At the PBE+D3(BJ) level, silica (SiO$_{2}$) (space group P6$_{2}$22) (under 2.5 GPa pressure) shows a volume of 14 Å^3/atom. When SiO2 (P6222) at ambient pressure is measured, the volume is 13.23 Å³/atom (diffraction).
According to PBE, zinc fluoride (ZnF$_{2}$) (space group Fm$\bar{3}$m) has a volume of 11 Å^3/atom. In the lab, ZnF2 (P42/mnm) shows a volume of 11.55 Å³/atom (diffraction).
At the PBE+D3(BJ) level, ordered Sn$_{1.5}$Ge$_{0.5}$C (space group I$\bar{4}$m2) (under uniaxial strain of +2% in the [110] direction) shows a volume of 20 Å^3/atom.
According to PBEsol, half-Heusler TiCoSb (space group F-43m) (-3% biaxial strain in the (111) plane) has a volume of 16 Å^3/atom.
According to PET-OMAD-S (machine-learned potential), ordered Si$_{0.5}$Ge$_{0.5}$ (space group R$\bar{3}$m) (under uniaxial strain of +0.5% in the [0001] direction) has a volume of 21 Å^3/atom.
According to PBEsol+D3, zinc-blende GaBi (space group F-43m) has a volume of 31 Å^3/atom.
At the PBEsol level, η′-Cu$_{6}$Sn$_{5}$ shows a volume of 17 Å^3/atom. As measured, Cu6Sn5 (C2/c) has a volume of 17.78 Å³/atom (diffraction).
At the MACE-MPA-0 (machine-learned potential) level, Ga$_{3}$PAs$_{2}$ (space group Cm) (Imm2 configuration) shows a volume of 23 Å^3/atom.
At the RPBE level, gallium antimonide (GaSb) (space group I$\bar{4}$m2) shows a volume of 26 Å^3/atom.
According to PET-OMat-S (machine-learned potential), CdMnAsCl (space group R3m) (biaxial ε$_{∥}$ = +2%, (10$\bar{1}$0) plane) (remark: not the ground state) has a volume of 28 Å^3/atom.
At the PBEsol level, GeSb$_{2}$Se$_{2}$Te$_{2}$ (space group I$\bar{4}$m2) shows a volume of 29 Å^3/atom.
At the PBEsol level, Co$_{3}$Ni$_{5}$Si$_{3}$Ge (space group Pm) shows a volume of 11 Å^3/atom.
According to LDA, orthorhombic barium titanate has a volume of 12 Å^3/atom. As measured, BaTiO3 (Amm2) has a volume of 12.87 Å³/atom (diffraction).
At the PBEsol level, PdNi$_{6}$Cu$_{2}$Sn$_{3}$ (space group P$\bar{3}$m1) (biaxial ε$_{∥}$ = -4.5%, (0001) plane) shows a volume of 12 Å^3/atom.
At the optB88-vdW level, SrAl2ZrO6 (space group R32) shows a volume of 11 Å^3/atom.
According to PBE, Co$_{2}$ZrSi$_{2}$ (space group I4/mmm) (biaxial ε$_{∥}$ = +2%, (001) plane) has a volume of 14 Å^3/atom.